Within r2SCAN+rVV10, K<sub>2</sub>ZrS<sub>3</sub> (C2/c, No. 15) is found to have a volume of 28.4 Å³ per atom. Li<sub>5</sub>VOF<sub>5</sub> (C2/m, No. 12) was studied in r2SCAN+U, where its volume equals 8.7 Å³ per atom. KAuPo (Pmma, No. 51) was studied in r2SCAN+rVV10, where its volume equals 34.5 Å³ per atom. Ni3Sn-type Mg<sub>0.75</sub>Cd<sub>0.25</sub> was studied in r2SCAN meta-GGA, where its volume equals 21.4 Å³ per atom. Within vdW-DF-cx, AcSeI (P4/nmm, No. 129) is found to have a volume of 34.8 Å³ per atom. Within DFT (PBE), ordered Hf<sub>0.5</sub>Ti<sub>0.5</sub>Re (Fm-3m, No. 225) is found to have a volume of 16.4 Å³ per atom. Within r2SCAN meta-GGA, PbZn17Sn2S17 (P3m1) is found to have a volume of 20.7 Å³ per atom. Within r2SCAN meta-GGA, Y2In4O9 (P-3c1) is found to have a volume of 13.3 Å³ per atom. Within r2SCAN meta-GGA, HfMnP<sub>2</sub> (P-3m1, No. 164) is found to have a volume of 16.9 Å³ per atom. Within r2SCAN meta-GGA, Li<sub>4</sub>Ba<sub>2</sub>Cu<sub>5</sub> (R-3m, No. 166) is found to have a volume of 24.1 Å³ per atom. Y2SiS (I41/amd) was studied in r2SCAN meta-GGA, where its volume equals 23.3 Å³ per atom. 1T-platinum disulphide was studied in r2SCAN+D4, where its volume equals 18.9 Å³ per atom. In the lab, it shows a volume of 18.26 Å³/atom (diffraction). Within r2SCAN+rVV10, shandite-type Pd<sub>3</sub>Tl<sub>2</sub>S<sub>2</sub> is found to have a volume of 19.7 Å³ per atom. Cr<sub>2</sub>Be<sub>3</sub>B (P6<sub>3</sub>/mmc, No. 194) was studied in r2SCAN meta-GGA, where its volume equals 8.2 Å³ per atom. Within r2SCAN+rVV10, ordered In<sub>0.5</sub>Ga<sub>0.5</sub>Se (R3m, No. 160) is found to have a volume of 26.9 Å³ per atom. Within DFT (PBEsol), ThSc<sub>3</sub>PbBi<sub>3</sub> (R3m, No. 160) is found to have a volume of 27.9 Å³ per atom. Within r2SCAN+rVV10, Pd<sub>3</sub>H<sub>2</sub> (P-3m1, No. 164) is found to have a volume of 9.8 Å³ per atom. Within r2SCAN+rVV10, Ba2Hg2Zn (Immm) is found to have a volume of 32.2 Å³ per atom. cobalt digermanide (CoGe<sub>2</sub>) (Cmce, No. 64) was studied in r2SCAN meta-GGA, where its volume equals 14.1 Å³ per atom. Within r2SCAN meta-GGA, Sc4N3S (R-3m) is found to have a volume of 12.8 Å³ per atom. Within r2SCAN meta-GGA, VMo<sub>2</sub>P (I-42m, No. 121) is found to have a volume of 13.9 Å³ per atom. NaCu<sub>2</sub>Si (R-3m, No. 166) was studied in DFT (PBE), where its volume equals 19.0 Å³ per atom. Within r2SCAN meta-GGA, ScAg<sub>2</sub> (I4/mmm, No. 139) is found to have a volume of 18.6 Å³ per atom. Within DFT (PBEsol), LiMg<sub>3</sub> (Fm-3m, No. 225) is found to have a volume of 21.3 Å³ per atom. LiBeGe (P-6m2, No. 187) was studied in DFT (PBEsol), where its volume equals 13.4 Å³ per atom. Within r2SCAN meta-GGA, dipotassium selenide (K<sub>2</sub>Se) (Pnma, No. 62) is found to have a volume of 34.1 Å³ per atom. Experiment gives K2Se (Fm-3m) a volume of 37.69 Å³/atom (diffraction). Li<sub>2</sub>SiP<sub>2</sub> (Cc, No. 9) was studied in r2SCAN+rVV10, where its volume equals 17.0 Å³ per atom. Within r2SCAN+rVV10, ScGaN2 (Pmc21) is found to have a volume of 12.7 Å³ per atom. Within r2SCAN meta-GGA, KSnAsS (P3m1, No. 156) is found to have a volume of 30.4 Å³ per atom. RbCaI<sub>3</sub> (R-3, No. 148) was studied in r2SCAN+rVV10, where its volume equals 46.3 Å³ per atom. Within r2SCAN+rVV10, barium hydride iodide (BaHI) (P4/nmm, No. 129) is found to have a volume of 28.5 Å³ per atom. When it is measured, the volume is 28.73 Å³/atom (diffraction). Within r2SCAN meta-GGA, VZnLiO4 (Ima2, no. 46) is found to have a volume of 10.3 Å³ per atom.